Calculated properties

| Compound | Symmetry | Case | expt. | Theory | Remark | Result |
|---|---|---|---|---|---|---|
| AlNi2 | Fd-3m | on the lattice of Ni2In | - | HSE06 hybrid DFT | - | calculated energy gap 0.0 eV |
| Mg2NbPd3 | P4/mmm | - | - | HSE06 hybrid DFT | - | DOS within ~0.2 eV of EF 0.347 states/eV per atom; G_Hill 62.76 GPa; modulus of elasticity (Hill average) 161.8 GPa; stiffness matrix element C11 229.2 GPa; stiffness matrix element C12 63.58 GPa; stiffness matrix element C13 100.1 GPa |
| As3In7P2Sb2 | R3m | - | - | r2SCAN meta-GGA | - | lowest zone-center optical phonon frequency (negative if imaginary) 23.64 1/cm; mean κ_lat (T = 300 K) 10.26 W/(m K); κ_lat ⊥ c at 300 K 11.30 W/(m K); lattice thermal conductivity parallel to c (300 K) 8.171 W/(m K); κl,avg (300 K, no isotope scattering) 10.29 W/(m K) |
| AuPd2 | Immm | - | - | HSE12s | - | DOS within ~0.2 eV of EF 0.849 states/eV per atom; average vF 3.824 10⁵ m/s |
| H2In2O2SSe | Pm | - | - | DFT-LDA | - | electron effective mass m* 0.19 m_0 |
| Ga3MoNbTi3 | P4mm | - | - | SevenNet-l3i5 (machine-learned potential) | doubtful: it relaxed to a cell whose proportions differ from the given one's by over 8% | G_Hill 34.25 GPa; modulus of elasticity (Hill average) 94.83 GPa; stiffness matrix element C11 154.8 GPa; stiffness matrix element C12 125.0 GPa; stiffness matrix element C13 123.4 GPa; stiffness matrix element C33 179.0 GPa |
| Sn3ZnSe4 | Amm2 | on the lattice of Cd3ZnSe4 | - | vdW-DF2 | - | calculated energy gap 0.0 eV |
| NiPt3 | Pm-3m | on the lattice of TaPt3 | - | HSE06 hybrid DFT | - | magnetization M 0.7 Bohr magnetons per atom |
| MgSnBr6 | R-3 | -3% biaxial strain in the (0001) plane | - | r²SCAN+D3(BJ) | - | static εr 10 |
| Ba2GaNbO6 | Fm-3m | -1.5% biaxial strain in the (111) plane | - | DFT (PBEsol) | - | lowest zone-center optical phonon frequency (negative if imaginary) 123.8 1/cm; average high-frequency dielectric constant 5.131; static refractive index n(0) averaged over directions 2.265; ne − no 0.012 |
| alpha-O4Sr2V | I4/mmm | +3% biaxial strain in the (001) plane | O4Sr2V (I4/mmm): band gap 0.2 eV (film, optical conductivity) | optB88-vdW | - | calculated energy gap 0.0 eV |
| Ta3Ge2Si4 | C222 | - | - | r2SCAN meta-GGA | - | E_f -0.4 eV per atom |
| ordered Hf0.25Ti0.75P | Pm-3m | - | - | PET-OMAD-S (machine-learned potential) | without LO-TO splitting | highest-frequency Γ mode without LO–TO splitting 414 1/cm |
| Bi4HgSn2Zn | I-4 | - | - | r²SCAN+SOC | - | calculated energy gap 0.0 eV |
| ordered Mg0.75Zn0.25S | R-3m | - | - | r2SCAN meta-GGA | - | E_f -1.4 eV per atom |
| B4ScY | Pmma | 2 + 2 superlattice | - | r2SCAN meta-GGA | - | λe-ph 0.384; electron mean free path at 300 K 9.540 nm |
| Li2BaS2 | I4/mmm | - | - | r2SCAN meta-GGA | - | calculated energy gap 2.4 eV |
| MnTe | Cmc21 | - | MnTe (NiAs type, P63/mmc): ordered moment 5 μB (for Mn) | LDA (VWN) | - | maximum local spin moment 3.982 μB |
| AsAuSr2 | R3m | - | - | DFT (PBEsol) | - | mean atomic volume 32 Å^3/atom |
| ordered Hf0.25Ti0.75Zn | I4/mmm | - | - | SCAN | - | calculated energy gap 0.0 eV |
| SSe2 | C2 | +1% biaxial strain in the (010) plane | - | rVV10 | doubtful: it relaxed to a cell whose proportions differ from the given one's by over 8%; without LO-TO splitting | highest-frequency Γ mode without LO–TO splitting 282 1/cm |
| CaThBr6 | C2/m | - | - | PET-MAD-S 1.6+D3(BJ) (machine-learned potential) | - | mean atomic volume 36 Å^3/atom |
| AcGaO4Sr | I4mm | on the lattice of SrAcAlO4 | - | r2SCAN meta-GGA | without LO-TO splitting | highest-frequency Γ mode without LO–TO splitting 681 1/cm |
| Ti3MoN2 | Imm2 | - | - | WC | doubtful: it includes the strain energy of another functional's geometry | E_f -1.2 eV per atom |
| PtTe5 | P2/m | - | - | DFT (PBEsol) | without LO-TO splitting | highest-frequency Γ mode without LO–TO splitting 165 1/cm |
| YInAl2N4 | I-4 | +1.5% biaxial strain in the (001) plane | - | HSE06 hybrid DFT | - | calculated energy gap 3.0 eV |
| Ga4Bi2AsSb | P3m1 | - | - | r2SCAN meta-GGA | - | calculated density 6.430 g/cm³; mean nearest-neighbour (NN) spacing 2.618 Å; unit-cell parameter a 4.322 Å; c lattice constant 14.27 Å; ⟨d⟩ from the Bi site to its 4 NNs 2.705 Å |
| MgCd2WO6 | R3 | +3% shear strain between [0001] and [11-20] | - | rSCAN | - | calculated energy gap 2.9 eV |
| Al5NiSc3 | P-62m | - | - | DFT (PBEsol) | - | lowest zone-center optical phonon frequency (negative if imaginary) 159.1 1/cm; phonon-limited basal-plane resistivity at 300 K 19.61 μΩ cm; ρph(300 K) along c 23.67 μΩ cm; λe-ph 0.178; electron mean free path at 300 K 11.08 nm |
| Ir5Ni | P4/mmm | +2% biaxial strain in the (110) plane, other dimensions held | - | r2SCAN meta-GGA | - | lowest zone-center optical phonon frequency (negative if imaginary) 68.84 1/cm |
| ordered MgS0.25Se0.75 | R3m | - | - | HSE06 hybrid DFT | - | calculated energy gap 3.7 eV |
| RbPbH2 | C2 | - | - | BEEF-vdW | - | calculated energy gap 1.3 eV |